Computed values

SevenNet-0 (machine-learned potential) run on ZrTi₂O₆ in C222, orthorhombic finished: formation energy = -3.06 eV/atom
PET-OMat-S (machine-learned potential) run on tantalum monocarbide (TaC) in P6₃mc, hexagonal finished: formation energy = -0.10 eV/atom [expt.: TaC (Fm-3m): formation enthalpy -144.1 kJ/mol (compiled thermochemical value)]
PET-OMAD-S (machine-learned potential) run on In₃PSb₂ in I4/mmm, tetragonal finished: formation energy = 0.04 eV/atom
DFT-LDA run on Zr₂HfC₃ in P-3m1, trigonal (remark: doubtful: it includes the strain energy of another functional's geometry) finished: formation energy = -1.00 eV/atom
r2SCAN+rVV10 run on CuFeI₄ in Cm, monoclinic (remark: doubtful: it includes the strain energy of another functional's geometry) finished: formation energy = -0.45 eV/atom
PBE+SOC run on ScTaGa₂As₂ in F222, orthorhombic (remark: doubtful: it includes the strain energy of another functional's geometry) finished: formation energy = -0.38 eV/atom
DFT (PBE) run on HfTaSi₂ in Immm, orthorhombic (remark: doubtful: it includes the strain energy of another functional's geometry) finished: formation energy = -0.33 eV/atom
DFT (PBEsol) run on TiZr₂N₃ in P-3m1, trigonal finished: formation energy = -1.93 eV/atom
LAK run on VSiC₂ in P3m1, trigonal finished: formation energy = -0.10 eV/atom
DFT (PBEsol) run on MnFeBi in P-62m, hexagonal finished: formation energy = 0.57 eV/atom
DFT (PBEsol) run on BeCd2Te3 in P3m1 finished: formation energy = -0.29 eV/atom
r2SCAN meta-GGA run on Ru3NiSi8 in Cmmm (remark: doubtful: it includes the strain energy of another functional's geometry) finished: formation energy = -0.29 eV/atom
SevenNet-0 (machine-learned potential) run on Cu6AlSn in Pmm2 finished: formation energy = -0.09 eV/atom
DFT (PBEsol) run on nickel trialuminide (NiAl₃) in C2/m, monoclinic finished: formation energy = -0.23 eV/atom [expt.: NiAl3 (ε, Pnma): formation enthalpy -150.7 kJ/mol]
DFT (PBE) run on HfTi₂GeO₈ in Cm, monoclinic finished: formation energy = -2.74 eV/atom
DFT (PBEsol) run on Mg₃HgS₃Se in Pm, monoclinic finished: formation energy = -1.07 eV/atom
DFT (PBEsol) run on Rh₂AuAg in P2/m, monoclinic finished: formation energy = 0.21 eV/atom
rSCAN run on Ag₂VNbO₆ in Fm-3m, cubic finished: formation energy = -1.82 eV/atom
MACE-MPA-0 (machine-learned potential) run on BSb₃As₄ in Amm2, orthorhombic (remark: doubtful: it relaxed to a cell whose proportions differ from the given one's by over 8%) finished: formation energy = 0.21 eV/atom
DFT (PBEsol) run on Cd₆Se₅Te in Cm, monoclinic (remark: doubtful: it includes the strain energy of another functional's geometry) finished: formation energy = -0.49 eV/atom
r2SCAN+rVV10 run on HfRu₂N₃ in P-3m1, trigonal (remark: doubtful: it includes the strain energy of another functional's geometry) finished: formation energy = -0.43 eV/atom
LAK run on MoPBr in P-6m2 (remark: doubtful: it includes the strain energy of another functional's geometry) finished: formation energy = 0.02 eV/atom
PET-OMat-S (machine-learned potential) run on RbLaSn₂S₆ in P4/mmm, tetragonal finished: formation energy = -0.84 eV/atom
DFT (PBE) run on TaCu in R-3m finished: formation energy = 0.26 eV/atom
SevenNet-0 (machine-learned potential) run on Fe₃Co₄ in R-3m, rhombohedral finished: formation energy = -0.02 eV/atom
PBE+D3(BJ) run on TiMo₂PtS₈ in P3m1, trigonal finished: formation energy = -0.77 eV/atom
SevenNet-l3i5+D3(BJ) (machine-learned potential) run on KNbS₃ in R3m, rhombohedral finished: formation energy = -1.06 eV/atom
AM05 run on CaSnBi₂ in P4/mmm, tetragonal finished: formation energy = -0.44 eV/atom
MACE-MPA-0 (machine-learned potential) run on tantalum(IV) iodide (TaI₄) in P4/mcc, tetragonal finished: formation energy = -0.51 eV/atom
PBE+D3(BJ) run on MgSnO2 in P4/nmm finished: formation energy = -1.89 eV/atom
SevenNet-0 (machine-learned potential) run on magnesium metatitanate (MgTiO₃) in P4mm, tetragonal finished: formation energy = -2.77 eV/atom [expt.: MgTiO3 (R-3): formation enthalpy -1570 kJ/mol (298 K, Kubaschewski's thermochemical tables)]
PBE+U run on Cs₂Mn₃PbF₁₂ in R-3m, rhombohedral finished: formation energy = -2.90 eV/atom